Compound & Symmetry & System & Functional & Remark & Calculated band gap [eV] & lab value \\
\hline
Cl₆CsLiTe & P312, #149 & - & HSE06 & - & 3.94 & - \\
(112̄0)-oriented CuMgP surface & P6₃mc, #186 & t_film = 9.9 Å & r²SCAN & doubtful: the cells may differ in a second way, such as a distortion that only some of them made, so their differences needn't come from the stated change & 0.97 & - \\
As₂CdGe & P4̄m2, #115 & - & HSE06 & - & 0.00 & As2CdGe (I-42d): band gap 0.53 eV \\
InS₂Sb₃Te₄ & P1, #1 & - & HISS & - & 0.75 & - \\
(101)-oriented GaSb₂Ti₅ surface & I4/mcm, #140 & t_film = 11.5 Å & HSE06 & - & 0.00 & - \\
CaGaInMg₅ & C2/c, #15 & - & PBEsol & - & 0.00 & - \\
(110)-oriented BiInSn surface & F4̄3m, #216 & t_film = 12.9 Å & HSE06 & - & 0.00 & - \\
(110)-oriented B₄CO₄ surface & I4̄, #82 & t_film = 16.1 Å & HISS & - & 6.62 & - \\
Sc3Zr & P4/mmm & (110) surface, 6.8 Å film & LDA & - & 0.00 & - \\
Ba3SrSn2O8 & Amm2 & - & HSE12 & - & 4.95 & - \\
H₆Na₂Pd & Fm3̄m, #225 & - & PBEsol & - & 2.73 & - \\
PtSe₆Ta₂ & C2/m, #12 & freestanding sheet, layer number N = 1 & HSE06+D3(BJ) & - & 0.00 & - \\
M-YTaO4 & C2/c & - & DD-RSH-CAM & - & 6.76 & band gap 5.0 eV (transmittance) \\
(112̄0)-oriented CaPtZn₂ surface & R3m, #160 & t_film = 4.4 Å & PBEsol & - & 0.00 & - \\
(110)-oriented BeHgS₂ surface & I4̄2d, #122 & t_film = 5.8 Å & HSE06 & - & 3.23 & - \\
AtCdCl & C2, #5 & - & optPBE-vdW & - & 1.99 & - \\
CaCuPtGe2 & I-4m2 & - & HSE06 & - & 0.00 & - \\
Cr₅Ge₂Mn₃Si₂W₄ & Fmm2, #42 & - & HSEsol & - & 0.00 & - \\
(112̄0)-oriented C₂GaInV₄ surface & P6̄m2, #187 & t_film = 7.4 Å & HSEsol & - & 0.00 & - \\
KMnO₄ & - & (001) surface slab, ~11 Å thick, outermost O replaced by S & HISS & - & 1.72 & - \\
(100)-oriented IO₂PbSb surface & Cmcm, #63 & t_film = 8.6 Å & HISS & - & 2.59 & bulk IO2PbSb (alloy, I4/mmm): band gap 2.48 eV (UV/Vis diffuse reflectance) \\
(112̄0)-oriented AsAuN₂Ti₄ surface & P6̄m2, #187 & t_film = 6.1 Å & PBEsol & - & 0.00 & - \\
RhRu₅ & C2/m, #12 & - & TM & - & 0.00 & - \\
AsCa₂PSn₂ & - & (110) surface slab, ~12 Å thick, outermost Ca replaced by Ba & BEEF-vdW & - & 0.00 & - \\